DFT results

- Nb2MoCN2 [#139]: PET-MAD-S 1.6 (machine-learned potential) frequency of the lowest Γ-point optical mode (negative values denote imaginary frequencies) 44.20 cm^-1
- ClHfS$_{2}$Tl [P2$_{1}$/m], ε_[010] = -3%, uniaxial: DFT-PBEsol (remark: doubtful) static relative permittivity 25
- Al3NAs2 [I-4m2], +1.5% uniaxial strain along [110]: DFT-HSE06 computed E$_{g}$ (direct) 1.044 eV
- AlCoMn$_{2}$ [F$\bar{4}$3m], ε$_{biax}$ = -3% in the (110) plane: DFT-PBEsol (remark: doubtful) max. atomic spin moment m$_{s}$ 2.200 μ_B, strain energy per atom 29.35 meV atom⁻¹, ⟨σ$_{∥}$⟩ (tension positive) -14.91 GPa
- CN$_{2}$ORu$_{4}$ [P2/m]: DFT-r2SCAN volume per atom 10 A^3/atom
- ZrAuZn2 [P4/mmm]: LAK D(E) averaged from about 0.2 eV below to about 0.2 eV above E$_{F}$ 0.754 states/eV per atom, Fermi-surface average of v$_{F}$ 4.845 10⁵ m/s
- Ti2In [P63/mmc]: DFT-HSE06 (remark: without LO-TO splitting) highest Γ-point phonon frequency 282 cm^-1
- tritin tetraoxide [Pbam]: DFT-PBEsol computed energy gap 0.8 eV [experimental value: Sn3O4 (phase not stated): optical gap = 2.73 eV (microwave-hydrothermal flower-like microspheres)]
- AsAuCa$_{2}$ [Fm$\bar{3}$m]: MACE-MPA-0 (machine-learned potential) (remark: without LO-TO splitting) highest Γ-point phonon frequency 167 cm^-1
- Mn$_{2}$PSiY [I4mm]: r2SCAN+rVV10 enthalpy of formation -0.9 eV atom⁻¹
- hafnium(IV) silicate [I4$_{1}$/amd], applied [110]–[001] shear of +3%: RS-DDH computed energy gap 8.0 eV [experimental value: unstrained HfSiO4 (amorphous): band gap = 6.0 eV]
- NaZnSH [R-3m], on the lattice of NaZnSeH: DFT-HSE06 computed E$_{g}$ (direct) 3.262 eV
- CdCu4 [I4/m]: AM05 D(E) averaged from about 0.2 eV below to about 0.2 eV above E$_{F}$ 0.286 states/eV per atom
- Mg2Hg2SSe3 [P3m1], -3% biaxial strain in the (10-10) plane: DFT-HSE06 computed energy gap 0.9 eV
- Ca$_{2}$O$_{4}$Ti [I4/mmm], using the Ca$_{2}$SiO$_{4}$ cell parameters: DFT-HSE06 computed E$_{g}$ (direct) 4.032 eV
- La3MnSb [P4mm]: MACE-MPA-0 (machine-learned potential) modulus of rigidity (Hill average) 14.89 GPa, aggregate Young's modulus Y (VRH) 39.17 GPa, elastic stiffness c11 39.45 GPa, elastic stiffness c12 27.06 GPa, elastic stiffness c13 35.98 GPa, elastic stiffness c33 61.82 GPa
- AlGaTi$_{10}$ [C2/m]: DFT-r2SCAN Al–neighbour distance averaged over the 12 closest atoms 2.865 Å, Ga–neighbour distance averaged over the 12 closest atoms 2.860 Å
- Ag$_{2}$CsKTe$_{2}$ [P$\bar{3}$m1], using the CsKNa$_{2}$Te$_{2}$ cell parameters: DFT-PBEsol computed energy gap 0.6 eV
- MgRh$_{2}$W [P4/mmm], ε$_{biax}$ = +4.5% in the (100) plane: DFT-r2SCAN (remark: doubtful) Fermi-surface average of v$_{F}$ 4.842 10⁵ m/s, strain energy per atom 54.27 meV atom⁻¹
- Mg$_{2}$Pb$_{3}$S$_{5}$ [R$\bar{3}$m]: MACE-MPA-0 (machine-learned potential) modulus of rigidity (Hill average) 26.94 GPa, aggregate Young's modulus Y (VRH) 69.70 GPa, elastic stiffness c11 82.42 GPa, elastic stiffness c12 38.76 GPa, elastic stiffness c13 42.76 GPa, elastic stiffness c33 95.43 GPa
- YCo4Ga [F-43m], -2% uniaxial strain along [001]: rMS-RPBEl net magnetization 0.8 μB per atom [experimental value: unstrained YCo4Ga (alloy, P6/mmm): saturation moment per atom = 0.7167 μB (4 K, magnetisation to 9 T)]
- CdIn$_{2}$Y [C2/m]: MACE-MPA-0 (machine-learned potential) highest Γ-point phonon frequency of the simulation cell 151.8 cm^-1
- AsCTa$_{2}$ [R3m]: DFT-PBEsol D(E) averaged from about 0.2 eV below to about 0.2 eV above E$_{F}$ 0.438 states/eV per atom, Fermi-surface average of v$_{F}$ 5.883 10⁵ m/s, modulus of rigidity (Hill average) 130.3 GPa, aggregate Young's modulus Y (VRH) 330.4 GPa, elastic stiffness c11 370.4 GPa, elastic stiffness c12 120.8 GPa
- BeMg$_{3}$S$_{3}$Te [R3m]: DFT-HSE06 volume per atom 23 A^3/atom